ZnBe3O4 (Pmn21) / HSE06 / magnetic moment 0.00 μB per atom
Ag5AsSe4I2 (Amm2) / HSE06 / calculated least direct gap 1.27 eV
Ba3Au2O6 (C2/m) / r2SCAN / electronic permittivity by r2SCAN 4.49
BaCuVSe4 (P4/n) / r²SCAN+rVV10 / density 5.32 g/cm³ / energy above competing phases 6 meV/atom / cohesive energy 4.31 eV/atom
CsAgCoF5 (C2/c), transition: Néel / r²SCAN fit to orders, Monte Carlo / Néel temperature by the fit to orders 57 K
VCl2 (Pnnm) / r2SCAN / magnetic moment 0.00 μB per atom
perovskite NaVF3 / r2SCAN / formation energy -3.03 eV per atom
tetragonal MnFeAs (P4/nmm) / r2SCAN / volume 14.7 Å³ per atom; vs measured: volume = 14.00 Å³/atom (diffraction)
YTiBSe (P63mc) / PBE / bulk modulus 103 GPa
AgPt3O6 (R-3m) / r2SCAN / volume 13.1 Å³ per atom
LiBr·H2O (Pmma) / PBE / magnetic moment 0.00 μB per atom
diamond-cubic Ge (Fd-3m) / r²SCAN+rVV10 / formation energy 0.00 eV per atom
L12 NbIr3 / PBE / formation energy -0.62 eV per atom
Cs2KGaF6 (Fm-3m) / r²SCAN0 / volume 17.8 Å³ per atom
Re4Os2BeB2 (Pbcn) / r2SCAN / volume 11.6 Å³ per atom
MgMnTc2O6 (R3) / r²SCAN+U / density 5.60 g/cm³ / energy above competing phases 10 meV/atom